First-principles data

YNiIr<sub>4</sub> (P-6m2) by DFT (r2SCAN) → shear modulus G 103 GPa, Young's modulus E 270 GPa
KSnP (P6<sub>3</sub>mc) by hybrid DFT (HSE06) → theoretical minimum direct band gap 1.56 eV
PbNiBr<sub>6</sub> (P4<sub>2</sub>/m) by hybrid DFT (HSE06) → theoretical electronic band gap 1.14 eV
K2Bi3 (Fmmm) by r2SCAN+rVV10 → net magnetization 0.00 Bohr magnetons per atom
UPdPt<sub>2</sub> (P4/mmm) by r2SCAN+rVV10 → formation enthalpy -0.80 eV per atom
2H-NbSe<sub>2</sub> by hybrid DFT (HSE06) → theoretical electronic band gap 0.00 eV; vs measured: band gap = 0 eV (a metal, no gap)
Na<sub>3</sub>VO<sub>4</sub> (Pmn2<sub>1</sub>) by DFT (r2SCAN) → high-frequency dielectric constant ε<sub>∞</sub> (r2SCAN) 2.55
Mo<sub>4</sub>SbAs<sub>3</sub> (Pm) by DFT (r2SCAN) → mass density 8.85 g cm⁻³, ΔE vs. competing phases 132 meV atom⁻¹, cohesive energy per atom 4.34 eV per atom, total DOS at the Fermi energy 0.50 per eV per atom
CrWF<sub>6</sub> (R-3) by r2SCAN+rVV10 → mass density 5.93 g cm⁻³, cohesive energy per atom 4.87 eV per atom
Zr<sub>2</sub>MoO<sub>6</sub> (P-1) by r2SCAN+rVV10 → maximum local moment m<sub>max</sub> 0.61 μB, net magnetization 0.00 T, ferromagnetic stabilization energy relative to the lowest competing magnetic order -57 meV per magnetic atom
Rb<sub>3</sub>Mn<sub>2</sub>Br<sub>7</sub> (I4/mmm) by r2SCAN+U+rVV10 fit to orders → spin-wave bandwidth from exchange constants fitted to magnetic orderings 10 meV, Weiss constant from a fit to ordered spin states -139 K, magnon velocity from energy mapping 5.6 km/s
CsCr<sub>5</sub>Se<sub>8</sub> (C2/m) by DFT (r2SCAN) → V/N 22.4 Å³/atom
Sb<sub>3</sub>O<sub>4</sub>F (P2/c) by r2SCAN+rVV10 → shear modulus G 24 GPa, Young's modulus E 61 GPa
CsYCd<sub>3</sub>Te<sub>5</sub> (R3m) by DFT (r2SCAN) → V/N 37.2 Å³/atom
Ni<sub>3</sub>MoO<sub>4</sub>(TeO<sub>3</sub>)<sub>2</sub> (P2<sub>1</sub>2<sub>1</sub>2<sub>1</sub>) by r2SCAN+U → net magnetization 0.00 Bohr magnetons per atom
LuHfN2Cl (P3m1) by DFT (r2SCAN) → high-frequency dielectric constant ε<sub>∞</sub> (r2SCAN) 5.28